At the MACE-MPA-0 (machine-learned potential) level, rock-salt niobium carbide shows a bulk modulus of 335 GPa. As measured, it has a bulk modulus of 281 GPa (powder, synchrotron X-ray diffraction in a diamond anvil cell to 38 GPa). At the PET-OMat-S (machine-learned potential) level, TaNb4C5 (P-6m2) shows a bulk modulus of 267 GPa. At the PBE level, CaAu₂ZrSe₄ (I-4m2) shows a volume of 25 Å³ per atom. According to SevenNet-l3i5 (machine-learned potential), RbAg₄In₆ (P-6m2) (remark: without LO-TO splitting) has a top optical phonon of 113 cm⁻¹. According to PBE, ordered Hf₀.₅Zr₀.₅O₂ (I4₁/a) (biaxial ε∥ = +1%, (001) plane) has an energy relative to the unstrained cell of 3.583 meV/atom and a mean in-plane stress, positive in tension of 5.228 GPa. According to LAK, Zn₆S₅Te (P3m1) (remark: doubtful: it includes the strain energy of another functional's geometry) has an energy of formation of -1.0 eV per atom. At the PBE level, gamma-tellurium dioxide (+1.6% uniaxial strain parallel to [100]) shows a longest distance from Te to its first shell of neighbours of 2.212 Å and a mean transverse strain of -0.116 %. At the WC level, CoNi₃Si₈ (P4/mmm) (remark: doubtful: it includes the strain energy of another functional's geometry) shows an energy of formation of -0.5 eV per atom. At the PBEsol level, zinc gallium selenide (ZnGa₂Se₄) (Ama2) (biaxial ε∥ = +0.5%, (001) plane) shows a volume of 24 Å³ per atom. According to PBE, magnesium tin nitride (MgSnN₂) (P3m1) (-3% biaxial strain in (0001), no Poisson relaxation) has an energy relative to the unstrained cell of 25.88 meV/atom and a mean in-plane stress, positive in tension of -10.04 GPa. According to PBEsol, ordered Hf₀.₅Zr₀.₅ (P-6m2) (biaxial ε∥ = +1%, (0001) plane) has a lattice constant a of 3.199 Å, a lattice constant c of 5.026 Å, a density of 10.05 g/cm³, a mean distance to the nearest neighbour of 3.119 Å, a shortest distance from Zr to its first shell of neighbours of 3.119 Å and a longest distance from Zr to its first shell of neighbours of 3.199 Å. At the PET-MAD-S 1.6 (machine-learned potential) level, FeB-type TiSi (Pnma) (-1.5% uniaxial strain along [001]) shows a volume of 15 Å³ per atom. According to PBEsol, Li6ZnS4 (P63mc) has a hole mass (harmonic mean over directions) of 0.688 m_e, a shear modulus (Hill average) of 13.56 GPa, a Young's modulus (Hill average) of 36.65 GPa, an elastic constant C11 of 60.42 GPa and an elastic constant C12 of 44.41 GPa. At the PBEsol level, alpha-quartz SiO2 (P3221) shows a calculated smallest direct gap of 6.008 eV. Experiment gives SiO2 (P42/mnm) an optical gap of 8.75 eV (single crystal, 290 K, optical absorption threshold). According to PBE, CoIrAl₂ (Fm-3m) (at the lattice parameters of LiIrAl₂) has a density of states within about 0.2 eV of the Fermi level of 0.414 states/eV per atom, a mean Fermi velocity of 3.938 10⁵ m/s, a spin polarisation near the Fermi level of 48.10 %, a largest spin moment on one atom of 0.312 μB, a Drude plasma energy (mean over directions) of 4.253 eV and a resistivity times mean free path, ρλ (mean over directions) of 16.30 10⁻¹⁶ Ω m². According to GFN1-xTB (tight binding), Ti₂Pt₃Se₁₀ (P-3m1) (biaxial ε∥ = +1.2%, (0001) plane) has a volume of 19 Å³ per atom. At the PBE level, HgCdSSe (Pmm2) shows a volume of 28 Å³ per atom. According to LDA, SnPbSeTe (R3m) (remark: doubtful: the gap is so narrow that the bands may be crossed or inverted) has a calculated smallest direct gap of 0.088 eV. According to r2SCAN, PdAuSn₈ (C222) (+3.38% [001]/[100] shear strain) (remark: doubtful) has a density of states within about 0.2 eV of the Fermi level of 0.394 states/eV per atom. At the PBEsol level, In₂Al₂S₃Se (Pm) (biaxial ε∥ = -1.5%, (010) plane) shows a mean electron mass of 0.38 electron masses. At the PBEsol level, InAl₂As₃ (Cm) shows an energy of formation of -0.3 eV per atom. At the PBEsol level, AuSbZr₂O₆ (P4/mmm) shows a volume of 13 Å³ per atom. According to PBE, calcite calcium carbonate (R-3c) has a density of 2.615 g/cm³, a mean distance to the nearest neighbour of 1.517 Å, a lattice constant a of 5.054 Å, a lattice constant c of 17.24 Å and a mean distance from the Ca site to its 6 nearest neighbours of 2.387 Å. Experimentally, it has a density of 2.711 g/cm³ (calcite, X-ray density) and a = 4.99, c = 17.06 Å (calcite). According to LDA, CuTe (P63/mmc) (remark: doubtful: it includes the strain energy of another functional's geometry) has an energy relative to the Pmmn structure of 39.11 meV/atom. At the rigid-ion Morse (force field) level, Ba₃Zr₂SnO₉ (P-3m1) shows a lowest optical phonon at the zone centre (negative if imaginary) of 103.9 cm⁻¹. According to rSCAN, In5GaAl2N6Sb2 (Pm) has a density of states within about 0.4 eV of the Fermi level of 0.134 states/eV per atom. According to r2SCAN, HfSnGe₄Si₂O₁₆ (Cm) (biaxial ε∥ = -1%, (100) plane) has an energy relative to the unstrained cell of 3.727 meV/atom and a mean in-plane stress, positive in tension of -5.678 GPa. According to GLLB-SC, 10H-silicon carbide (P3m1) (at a pressure of 15 GPa) has a mean electron mass of 0.47 electron masses. In experiments on SiC (phase not stated) at ambient pressure, the electron mass is 0.6 m_e. According to PBE, TaNb2C3 (P-6m2) (remark: doubtful: the average over energy may be far from the value at the Fermi level itself, and can even change the other way) has a density of states within about 0.4 eV of the Fermi level of 0.423 states/eV per atom. At the B3LYP level, cubic barium titanate (Pm-3m) shows a calculated smallest direct gap of 3.430 eV. In the lab, it shows a band gap of 3.41 eV (thermal gap from high-temperature equilibrium conductivity (above 600 C), conductivity minimum vs PO2). At the PBE+D4 level, rock-salt lithium chloride (biaxial ε∥ = +1%, (001) plane) shows a lowest optical phonon at the zone centre (negative if imaginary) of 171.6 cm⁻¹. According to optB88-vdW, ZrTi2N3 (Immm) (-1% uniaxial strain along [010]) has a volume of 11 Å³ per atom.